Simulation summary

Q: What does AM05 give for GeLiPdSc [P-43m, no. 215] (-1.5% equibiaxial strain in (111))?
A: The density of states N(E) averaged over approximately EF ± 0.4 eV is 0.468 states/eV per atom.

Experiment gives CoMnSi (Pnma) an ordered moment of 2.2 μB (powder, for Mn, neutron diffraction).
Q: What does LAK give for orthorhombic CoMnSi?
A: The density of states N(E) averaged over approximately EF ± 0.4 eV is 0.247 states/eV per atom, the degree of spin polarisation around EF is 16.64 % and the highest spin magnetic moment among all atomic sites is 3.464 Bohr magnetons.